{"formula": "Li2ZrTeO6", "sg": "No. 146", "xc": "HSE06 hybrid DFT", "computed electronic band gap [eV]": 4.86, "measured": "band gap = 4.08 eV"}
{"formula": "Ge3SiO8", "sg": "C2/m", "case": "(100) surface", "xc": "r2SCAN meta-GGA", "E_surf [J m-2]": 1.21}
{"formula": "Pt2CuSi", "sg": "No. 62", "xc": "r2SCAN meta-GGA", "average volume per atom [Å3/atom]": 14.2}
{"formula": "Y5Pt2In4(310)", "sg": "No. 55", "xc": "r2SCAN meta-GGA", "remark": "perhaps lowered by a distortion", "E_surf [J m-2]": 1.23}
{"formula": "NaFeS2", "sg": "No. 115", "xc": "r2SCAN+rVV10", "E_form [eV/atom]": -0.82}
{"formula": "Li4Rh4Pd4Pt4Ge3Si3", "sg": "No. 12", "xc": "r2SCAN+rVV10", "average volume per atom [Å3/atom]": 13.5}
{"formula": "Mg5InAl9Te20(011)", "sg": "No. 1", "xc": "r2SCAN+rVV10", "E_surf [J m-2]": 0.56}
{"formula": "HfNb2C2", "sg": "No. 166", "xc": "r2SCAN meta-GGA", "ρ [g cm⁻³]": 9.58, "energy above the convex hull of competing phases [meV/atom]": 8, "atomisation energy per atom [eV/atom]": 7.67, "total DOS at the Fermi energy [per eV per atom]": 0.22}
{"formula": "Ac3MnSi5", "sg": "No. 43", "xc": "r2SCAN meta-GGA", "ρ [g cm⁻³]": 6.73, "energy above the convex hull of competing phases [meV/atom]": 28, "atomisation energy per atom [eV/atom]": 4.71, "total DOS at the Fermi energy [per eV per atom]": 0.40}
{"formula": "InSnBr4", "sg": "No. 12", "xc": "r2SCAN meta-GGA", "E_form [eV/atom]": -0.83}
{"formula": "RhPdCu2ZnAl3", "sg": "No. 160", "xc": "HSEsol", "E_form [eV/atom]": -0.69}
{"formula": "MgAl6TcSi16O40(O2)4", "sg": "No. 1", "xc": "r2SCAN+rVV10", "modulus of rigidity (G) [GPa]": 37, "Young's modulus E [GPa]": 92}
{"formula": "tri-α-PbO2-type ZnTa2O6", "xc": "HSE06 hybrid DFT", "static dielectric constant κ": 39.2, "measured": "static permittivity = 37.6 (ceramic, microwave frequency)"}
{"formula": "BiZn7O3F13(40-1)", "sg": "No. 11", "xc": "band alignment in G0W0 (on r2SCAN's bands)", "G0W0 ionization potential [eV]": 9.79, "EA (G0W0, most stable surface) [eV]": 6.98}
{"formula": "marcasite RuP2", "xc": "r2SCAN meta-GGA", "modulus of rigidity (G) [GPa]": 152, "Young's modulus E [GPa]": 365}
{"formula": "Ni2GaO2(BO3)", "sg": "Pbam", "xc": "HSE06 hybrid DFT", "max. atomic moment [μ_B]": 1.71, "magnetisation μ0M [T]": 0.00, "ferromagnetic stabilization energy relative to the lowest competing magnetic order [meV per magnetic atom]": -4}